Simulation summary

crystal, space group, case, theory, calculated E_gap [eV], expt.
orthorhombic CoNaF4, "Cmmm, No. 65", -, PBEsol+U, 2.16, -
(001) trirutile-type Ta2MgO6 surface, -, 4.6 Å film, DFT (PBE), 1.60, "Ta2MgO6 (P42/mnm): optical gap = 4.28 eV (at an unstated temperature, from the absorption edge in transmission, on a single crystal)"
(001) orthorhombic PtCo surface, "Pmma, No. 51", 18.2 Å film, DFT (PBEsol), 0.00, "bulk PtCo (P4/mmm): band gap = 0 eV (metallic, no gap)"
(100) tetragonal TiZrO4 surface, "I-4m2, No. 119", 7.8 Å film, HSEsol, 4.49, "bulk TiZrO4 (alloy, Pbcn): band gap = 3.65 eV (diffuse reflectance at room temperature)"
SrCa4S5, R-3m, "(11-20) surface, 4.0 Å film", r2SCAN meta-GGA, 3.34, -
(11-20) trigonal Ga2AsSb surface, "P3m1, No. 156", 4.2 Å film, HSE06 hybrid DFT, 2.19, "bulk GaAs0.5Sb0.5 (alloy, F-43m): band gap = 0.81 eV"
Bi3SbTe6, Cm, "sheet, 1 layer", HSE06@PBE, 1.37, -
MoWTe2Se2, -, nanosheet, HSE06@PBE, 1.77, -